Calculated properties

B2 NiGa [Pm-3m] by DFT-LDA → volume 11.6 Å3/atom [experimental value: volume = 12.09 Å³/atom (diffraction)]